Calculated properties

Formula & Symmetry & Case & Functional & Remark & Result & measured \\
\hline
ordered Mg$_{0.25}$Zn$_{0.75}$Se$_{0.25}$Te$_{0.75}$ & Cm & neutral point defect v$_{Zn}$ (next to 4 Te), periodic cell with 32 atoms & hybrid DFT (HSE06) & - & calculated widest gap in the density of states around E$_{F}$ 1.717 eV; calculated HOMO-LUMO gap 0.000 eV & - \\
In$_{3}$Ga$_{3}$As$_{5}$Sb & Pmm2 & point defect P$_{Sb}$, 1 of 4 replaced & DFT (r2SCAN) & - & calculated widest gap in the density of states around E$_{F}$ 0.203 eV; calculated HOMO-LUMO gap 0.203 eV & - \\
ordered Mg$_{0.4}$Cd$_{0.6}$S$_{0.2}$Te$_{0.8}$ & Cm & - & DD-PBE0 & - & calculated widest gap in the density of states around E$_{F}$ 2.056 eV; calculated HOMO-LUMO gap 2.056 eV & - \\
RaCuB$_{2}$O$_{5}$ & C2 & point defect Au$_{Cu}$, 1 of 6 replaced & PBE0 & doubtful & calculated widest gap in the density of states around E$_{F}$ 3.084 eV & - \\
K$_{2}$SiP$_{2}$ & Ibam & point defect Na$_{K}$, 1 of 12 replaced & optB88-vdW & - & calculated widest gap in the density of states around E$_{F}$ 1.184 eV; calculated HOMO-LUMO gap 1.184 eV & - \\
MgZn2S3 & Pmn21 & - & DD-r2SCANH & - & calculated widest gap in the density of states around E$_{F}$ 4.369 eV; calculated HOMO-LUMO gap 4.369 eV & - \\
cubic double perovskite Sr$_{2}$GaTaO$_{6}$ & - & - & WC & - & calculated widest gap in the density of states around E$_{F}$ 3.938 eV; calculated HOMO-LUMO gap 3.938 eV & - \\
Cd7HgSe7Te & Cm & neutral Cd vacancy (site 1 of 7), 32-atom cell & DFT (LDA) & - & calculated widest gap in the density of states around E$_{F}$ 0.302 eV; calculated HOMO-LUMO gap 0.000 eV & - \\
Sr2H3NO6 & P-62m & - & DFT (LDA) & - & calculated widest gap in the density of states around E$_{F}$ 2.774 eV; calculated HOMO-LUMO gap 2.774 eV & - \\
tetragonal perovskite SrHfO$_{3}$ & - & Sr-site vanadium, 1 of 8 replaced & DFT (r2SCAN) & - & calculated widest gap in the density of states around E$_{F}$ 1.861 eV & undoped SrHfO3 (cubic perovskite, Pm-3m): band gap 6.1 eV \\
SrBi$_{2}$O$_{6}$ & P$\bar{3}$1m & point defect Ba$_{Sr}$, 1 of 6 replaced & DFT (r2SCAN) & - & calculated widest gap in the density of states around E$_{F}$ 1.782 eV; calculated HOMO-LUMO gap 1.782 eV & undoped SrBi2O6 (P-31m): optical gap 1.93 eV (diffuse reflectance) \\
Mg2Zn3S4Se & Cm & - & WC & - & calculated widest gap in the density of states around E$_{F}$ 2.211 eV; calculated HOMO-LUMO gap 2.211 eV & - \\
Ni$_{2}$VPO$_{7}$ & Cm & neutral point defect Va$_{O}$ (site 3 of 5), periodic cell with 33 atoms & GW (G0W0@r2SCAN) & - & calculated widest gap in the density of states around E$_{F}$ 2.899 eV; calculated HOMO-LUMO gap 2.899 eV & - \\
ordered In$_{0.125}$Ga$_{0.875}$As$_{0.375}$Sb$_{0.625}$ & Pm & - & hybrid DFT (HSE06) & - & calculated widest gap in the density of states around E$_{F}$ 0.231 eV; calculated HOMO-LUMO gap 0.231 eV & - \\
Ba$_{3}$Au$_{2}$Zn$_{2}$As$_{4}$ & P$\bar{3}$m1 & point defect Co$_{Au}$, 1 of 6 replaced & r2SCAN0 & doubtful & calculated widest gap in the density of states around E$_{F}$ 0.369 eV; calculated HOMO-LUMO gap 0.369 eV & - \\
In$_{2}$MnZnF$_{6}$ & Fm$\bar{3}$m & point defect Fe$_{Mn}$, 1 of 4 replaced & r2SCAN+rVV10 & doubtful: the run may have ended in a false, metastable or unconverged electronic or spin state & calculated widest gap in the density of states around E$_{F}$ 2.025 eV; calculated HOMO-LUMO gap 0.000 eV & - \\
Pb$_{3}$Cd$_{5}$S$_{6}$Te$_{2}$ & Cm & - & B3LYP & - & calculated widest gap in the density of states around E$_{F}$ 1.989 eV; calculated HOMO-LUMO gap 1.989 eV & - \\
HfO$_{2}$ & P4$_{2}$/nmc & - & TM & - & calculated widest gap in the density of states around E$_{F}$ 4.644 eV; calculated HOMO-LUMO gap 4.644 eV & HfO2 (phase not stated): band gap 5.78 eV \\
Y2ScInN4 & Cmmm & neutral N vacancy (next to 1 In, 1 Sc and 4 Y), 32-atom cell & hybrid DFT (HSE06) & - & calculated widest gap in the density of states around E$_{F}$ 1.134 eV; calculated HOMO-LUMO gap 0.000 eV & - \\
YLi₂RbCl₆ & R3̄ & - & hybrid DFT (HSE06) & - & calculated widest gap in the density of states around E$_{F}$ 6.741 eV; calculated HOMO-LUMO gap 6.741 eV & - \\
chalcopyrite ZnSiP$_{2}$ & - & point defect Pb$_{Si}$, with 25% lead & DFT-PBEsol & - & calculated widest gap in the density of states around E$_{F}$ 0.607 eV; calculated HOMO-LUMO gap 0.607 eV & undoped ZnSiP2 (I-42d): band gap 2.2 eV (approximate value) \\
Ga$_{2}$AlP$_{3}$ & Pm & neutral point defect v$_{Al}$ (site 1 of 2), periodic cell with 24 atoms & hybrid DFT (HSE06) & doubtful: the moment doesn't fit the electron count, so bands are partly filled on this k-mesh & calculated widest gap in the density of states around E$_{F}$ 1.295 eV; calculated HOMO-LUMO gap 0.000 eV; total magnetic moment per cell 1.25 μ_B; max. atomic spin moment m$_{s}$ 0.255 μ_B & - \\
MgZn$_{5}$S$_{5}$Se & Pm & point defect Ga$_{Zn}$ (site 3 of 5), 1 of 20 replaced & r2SCAN+D4 & doubtful: a missing or small moment may come from starting with too little spin, or none & calculated widest gap in the density of states around E$_{F}$ 2.224 eV; calculated HOMO-LUMO gap 0.000 eV & - \\
post-perovskite MgGeO3 & Cmcm & S substituting for O (4-fold site), 1 in 18 & GW (G0W0@r2SCAN) & - & calculated widest gap in the density of states around E$_{F}$ 3.728 eV; calculated HOMO-LUMO gap 3.728 eV & undoped MgGeO3 (Pbca): optical gap 5.68 eV (polycrystal, 295 K, diffuse reflectance) \\
InAl$_{2}$P$_{2}$Sb & Cm & - & MS1 & - & calculated widest gap in the density of states around E$_{F}$ 1.498 eV; calculated HOMO-LUMO gap 1.498 eV & - \\
ordered InTe$_{0.25}$Se$_{0.5}$S$_{0.25}$ & Pm & neutral point defect O$_{i}$, periodic cell with 32 atoms & r2SCAN+D3(BJ) & - & calculated widest gap in the density of states around E$_{F}$ 0.801 eV; calculated HOMO-LUMO gap 0.801 eV & - \\
YMnGeO5 & P-1 & neutral Y vacancy, 32-atom cell & DFT (r2SCAN) & - & calculated widest gap in the density of states around E$_{F}$ 0.792 eV; calculated HOMO-LUMO gap 0.000 eV & - \\
ScBi$_{3}$S$_{6}$ & R$\bar{3}$ & point defect Se$_{S}$ (site 2 of 2), 1 of 24 replaced & hybrid DFT (HSE06) & - & calculated widest gap in the density of states around E$_{F}$ 2.556 eV; calculated HOMO-LUMO gap 2.556 eV & - \\
Cd3ZnSeTe3 & Pmm2 & - & DFT-PBEsol & - & calculated widest gap in the density of states around E$_{F}$ 0.595 eV; calculated HOMO-LUMO gap 0.595 eV & - \\
Ba$_{4}$IrO$_{6}$ & R$\bar{3}$c & point defect Pt$_{Ir}$, 1 of 4 replaced & SOGGA11 & - & calculated widest gap in the density of states around E$_{F}$ 1.548 eV; calculated HOMO-LUMO gap 0.000 eV & - \\
CdHg2S2Se & C2 & - & r2SCAN+D3(BJ) & - & calculated widest gap in the density of states around E$_{F}$ 1.257 eV; calculated HOMO-LUMO gap 1.257 eV & - \\
ordered In$_{0.25}$Ga$_{0.5}$Al$_{0.25}$P & I$\bar{4}$ & point defect Se$_{P}$, 1 of 16 replaced & hybrid DFT (HSE06) & - & calculated widest gap in the density of states around E$_{F}$ 2.016 eV; calculated HOMO-LUMO gap 0.000 eV & - \\